| crystal | symmetry | case | measured | functional | remark | result |
|---|---|---|---|---|---|---|
| LiTaO3 | P-1 | S substituting for O (site 2 of 3), 1 in 18 | undoped LiTaO3 (R3c): band gap = 4.8 eV (powder, UV-vis diffuse reflectance) | r2SCAN+D3(BJ)-ATM | - | calculated largest E_g near the Fermi energy 3.858 eV; calculated E_LUMO − E_HOMO 3.858 eV |
| tetragonal TiTaNb2Co8 | P-4m2 | substitutional Pb on the Nb site (PbNb), 1/4 substitution | - | DFT-PBEsol | - | density of electronic states g(E) within roughly 0.4 eV on either side of the Fermi level 1.407 states/eV per atom; spin polarisation of the electronic states near the Fermi level -14.12 %; highest spin magnetic moment among all atomic sites 0.419 μ_B |
| tetragonal VW2B2 | P4/mbm | substitutional C on the B site (C_B), 1/12 substitution | - | DFT-r2SCAN | - | density of electronic states g(E) within roughly 0.4 eV on either side of the Fermi level 0.433 states/eV per atom |
| SrAuAs | I41md | (110) surface, 6.2 Å film | - | DFT-PBEsol | - | IP 3.75 eV |
| K2Li2ZrTe4 | C2 | Sb substituting for Zr, 1 in 4 | - | r2SCAN+rVV10 | doubtful: it includes the strain energy of another functional's geometry | substitution energy E_sub 3.51 eV |
| trigonal LaPt4Ni | P-31m | - | - | vdW-DF-cx | - | density of electronic states g(E) within roughly 0.4 eV on either side of the Fermi level 0.786 states/eV per atom |
| NiO2 | R-3m | sheet, 1 layer | - | rVV10 | - | CBM effective mass 1.05 m_e |
| tetragonal Sc4RuAg | P4/mmm | substitutional Pt on the Ru site (PtRu), 1/4 substitution | - | DFT-PBEsol | - | density of electronic states g(E) within roughly 0.4 eV on either side of the Fermi level 1.298 states/eV per atom |
| tetragonal Mg5RhAg | P4/mmm | substitutional Ni on the Rh site (NiRh), 1/4 substitution | - | DFT-HSE06 | - | substitution energy E_sub 1.36 eV |
| tetragonal Na2CdSiSe4 | I-4 | (100) surface plane, 6.7 Å thick film | - | DFT-PBEsol | - | IP 5.50 eV |
| orthorhombic HfTi2N4 | Cmcm | neutral missing N atom (VN) (next to 4 Ti), pure-element reservoirs, 42-atom supercell | - | DFT-HSE06 | doubtful: it includes the strain energy of another functional's geometry | energy of formation 1.84 eV |
| Sr3PtSn3 | P-1 | Sb substituting for Sn (next to 1 Pt and 1 Sn), 1 in 12 | - | DFT-r2SCAN | - | substitution energy E_sub -0.65 eV |
| hexagonal Co3NiCu2 | P-6m2 | (11-20) surface plane, 3.7 Å thick film | - | HISS | doubtful: it includes the strain energy of another functional's geometry | surface formation energy 1.29 J m⁻² |
| orthorhombic TaNbWAl9 | Fmm2 | substitutional Zn on the Al site (ZnAl) (next to 8 Al, 2 Nb, 1 Ta and 1 W), 1/27 substitution | - | r2SCAN+SOC | - | substitution energy E_sub -0.14 eV |
| orthorhombic Ca2Au3Al4Si2 | Cmmm | - | - | DFT-PBEsol | - | cell volume per atom 19.3 Å3/atom |
| monoclinic BiIn3S6 | P21/m | (010) surface plane, 5.8 Å thick film | - | DFT-PBEsol | - | surface formation energy 0.66 J m⁻² |
| orthorhombic HfCoSi | Pnma | substitutional Mo on the Co site (MoCo), 1/8 substitution | - | DFT-HSE06 | - | density of electronic states g(E) within roughly 0.4 eV on either side of the Fermi level 0.405 states/eV per atom |
| tetragonal SrLa2Bi9 | P4/mmm | substitutional Mg on the Bi site (MgBi) (site 2 of 4), 1/18 substitution | - | DFT-r2SCAN | - | substitution energy E_sub -0.15 eV |
| rock-salt NbC | Fm-3m | P substituting for C, 1 in 27 | - | DFT-PBEsol | - | density of electronic states g(E) within roughly 0.4 eV on either side of the Fermi level 0.377 states/eV per atom |
| AgCl | - | (001)-oriented film, ~8 Å thick | - | DFT-PBEsol | - | electron affinity χ 4.43 eV |
| α-NiMoO4 | - | substitutional Pt on the Ni site (PtNi) (site 2 of 2), 1/4 substitution | undoped NiMoO4 (C2/m): optical gap = 2.81 eV (powder, UV-Vis diffuse reflectance) | HSE03 | - | calculated largest E_g near the Fermi energy 2.409 eV; calculated E_LUMO − E_HOMO 2.409 eV; total spin moment m_s of the cell 6 μ_B; highest spin magnetic moment among all atomic sites 1.732 μ_B |
| trigonal BaMnPtO6 | P312 | (11-20) surface plane, 5.1 Å thick film | - | BLYP | - | electron affinity χ 5.45 eV |
| orthorhombic ordered Ge0.5625Si0.4375 | Pmm2 | neutral missing Ge atom (VGe) (site 6 of 9), 32-atom supercell | - | DFT-r2SCAN | doubtful: a label or description may not fit the structure that was computed | mean outward displacement of first-shell atoms from the defect site -0.603 Å; displacement d_max of the most displaced host atom 2.263 Å |
| tetragonal Fe2CoNi4 | I4/mmm | (110) surface plane, 8.7 Å thick film | - | MEAM (force field) | - | surface formation energy 2.06 J m⁻² |